Computed values

Calculations on a (10-11) slab of Ta2NbC3 [P-62m] (5.0 Å film) with r2SCAN (remark: doubtful) yield a workfunction of 4.75 eV.
Calculations on a freestanding sheet of MoReS4 [Cm] (2 layers) with PBE+D3(BJ) yield a workfunction of 4.43 eV.
With PBEsol, we obtain for a (110) slab of Heusler LiAg2Sn [Fm-3m] (9.3 Å film) a workfunction of 4.18 eV.
Calculations on a freestanding sheet of V2F3Br3 with PBE (remark: doubtful) yield a workfunction of 5.81 eV.
With PBE, we obtain for the (100) surface of FeTeSe [Pmn21] (5.6 Å film) (remark: doubtful) a workfunction of 4.75 eV.
With optB88-vdW, we obtain for the (11-20) surface of Zr2CN [R-3m] (8.2 Å film) a workfunction of 3.38 eV.
Calculations on a (110) slab of tetragonal SnP (8.1 Å film) with PBEsol+D3 yield a workfunction of 4.37 eV.
With LDA, we obtain for a (11-20) slab of B4N2AsP [R3m] (7.4 Å film) a workfunction of 4.89 eV.
With PBEsol, we obtain for a (010) slab of FeNiB2 [Pmc2_1] (3.9 Å film) a workfunction of 5.32 eV.
Calculations on a (11-20) slab of NaMoSO [R3m] (7.6 Å film) with AM05 yield a workfunction of 2.43 eV.
With PBE, we obtain for a sheet of Sn3H a workfunction of 4.53 eV.
Calculations on a (100) slab of CoPtSi2 [Pmn2_1] (5.1 Å film) with r2SCAN yield a workfunction of 4.85 eV.
Calculations on a freestanding sheet of HfSTe [P3m1] (1 layer) with LDA (remark: doubtful) yield a workfunction of 5.01 eV.
Calculations on a (010) slab of TiIrSi [Pnma] (3.8 Å film) with PBEsol yield a workfunction of 4.64 eV.
With r2SCAN, we obtain for a (110) slab of rock salt ScS (7.3 Å film) a workfunction of 3.05 eV.
With r2SCAN+SOC, we obtain for a (100) slab of MnP-type IrSi (11.1 Å film) a workfunction of 5.07 eV. Measurements on IrSi (Pnma) find a work function of 5.08 eV (photoemission in UHV).
With r2SCAN, we obtain for Al replacing Sn (Al_Sn) (site 1 of 2) in a sheet of Sn3Se2S4 (1 in 12) a workfunction of 6.82 eV.
With PBE, we obtain for a (010) slab of TiSi [Cmmm] (12.5 Å film) a workfunction of 3.56 eV.
With r2SCAN, we obtain for a (110) slab of FePtNi2 [Pmmm] (4.2 Å film) a workfunction of 5.12 eV.
With PBE, we obtain for a (010) slab of TiMo2 [Fmmm] (9.1 Å film) a workfunction of 4.53 eV.
With PBEsol, we obtain for a (001) slab of B20 NiSi [P2_13] (4.5 Å film) a workfunction of 4.76 eV. Experiment gives NiSi (Pnma) a work function of 4.84 eV (approximate value).
Calculations on the (010) surface of Ni2GeSi [Pmc21] (16.9 Å film) with r2SCAN+rVV10 yield a workfunction of 4.44 eV.
Calculations on the (0001) surface of MnCu2 [P-3m1] (18.7 Å film) with r2SCAN (remark: doubtful) yield a workfunction of 5.10 eV.
Calculations on a (100) slab of WMnCo2P2 [Pmn2_1] (7.1 Å film) with r2SCAN (remark: doubtful) yield a workfunction of 4.69 eV.